Computed values

[PBE] germanium difluoride [Pnma, no. 62] (remark: doubtful): crystal density = 3.471 g/cm3, length of lattice vector a = 6.885 Å, lattice parameter c = 8.776 Å, mean Ge-site bond distance (CN = 7) = 2.554 Å [experiment: GeF2 (orthorhombic, P212121): density = 3.64 g/cm³ (298 K)]
[PBEsol] Al5CuNi4 [P-6m2, no. 187]: mean atomic volume = 12.4 A^3/atom
[PBEsol] cesium lead bromide [Amm2, no. 38], ε_[010] = -1.2%, uniaxial: maximum distance from Br to its first-shell neighbors = 2.985 Å, average lateral strain = 0.227 %
[PET-MAD-S 1.6 (machine-learned potential)] Al4Ga4N7Sb [Pm, no. 6]: lowest zone-center optical phonon frequency (negative if imaginary) = 20.54 cm^-1
[LDA] GaIn5N6 [P31m, no. 157], ε = +3% along [1-100], all other strain components zero (remark: doubtful): strain energy Es = 9.099 meV per atom
[LDA] CoMgGeO4 [Imma, no. 74]: maximum local spin moment = 2.482 μ_B
[PBEsol] Ga2CS [R3m, no. 160]: K0 = 97 GPa
[PBEsol] GaIn3Ag3Au [Amm2, no. 38], under biaxial strain of -1% in the (010) plane: density of states within about 0.2 eV of the Fermi energy = 0.327 states/eV per atom
[LDA] TaSi2C2Sn [P3m1, no. 156]: density of states within about 0.2 eV of the Fermi energy = 0.556 states/eV per atom
[HSE06@PBE] AsSbSTe2, atomically thin sheet, -1.5% in-plane biaxial strain (remark: doubtful): E_vac − E_CBM = 4.38 eV
[PBEsol] GaInCu2O4 [P-3m1, no. 164] (remark: doubtful): K0 = 156 GPa
[GFN1-xTB (tight binding)] 21R-silicon carbide, shear strain of +4.5% between the [11-20] and [1-100] directions: harmonic average of the effective mass of holes over crystal directions = 1.027 m0 [experiment: unstrained SiC (phase not stated): hole mass = 1 m_e]
[mBJ] HfGe3O8 [C2/m, no. 12], keeping the TiGe3O8 lattice: harmonic average of the effective mass of holes over crystal directions = 1.691 m0
[HSEsol] GeBi2Te4, atomically thin sheet, -1% in-plane biaxial strain: theoretical band gap = 0.76 eV
[PBEsol] wurtzite GaN [P63mc], +3% biaxial strain in the (11-20) plane: strain energy Es = 23.90 meV per atom, ⟨σ∥⟩ (tension positive) = 10.73 GPa
[PBEsol] In2BAlN4 [I-4, no. 82], under biaxial strain of -2% in the (001) plane (remark: doubtful): harmonic average of the effective mass of holes over crystal directions = 1.188 m0
[PBEsol] Ge4Si3C [Cm], -3.6% biaxial strain in the (001) plane, other dimensions held: density of states within about 0.2 eV of the Fermi energy = 0.131 states/eV per atom, strain energy Es = 36.29 meV per atom, ⟨σ∥⟩ (tension positive) = -9.120 GPa
[PBE] TiV2NbO8 [C2/m], +0.5% biaxial strain in the (010) plane: mean atomic volume = 10.8 A^3/atom
[PET-OMAD-S (machine-learned potential)] half-Heusler BiNiY, under biaxial strain of -3% in the (001) plane: lowest zone-center optical phonon frequency (negative if imaginary) = 144.0 cm^-1
[PBEsol] cubic tin monophosphide: K0 = 83 GPa
[PBE] HgBeS2 [P4/mmm, no. 123]: density of states within about 0.2 eV of the Fermi energy = 0.232 states/eV per atom, average band velocity magnitude at EF = 6.777 10⁵ m/s
[PBEsol] NiAs-type nickel selenide: mean atomic volume = 14.7 A^3/atom [experiment: volume = 15.55 Å³/atom (diffraction)]
[PBE] AlInP2 [R3m, no. 160]: CBM effective mass = 0.12 m0
[r²SCAN] HgInGaTe4 [I-4], +1.5% biaxial strain in the (001) plane (remark: without LO-TO splitting): maximum zone-center phonon frequency (no LO-TO splitting) = 203 cm^-1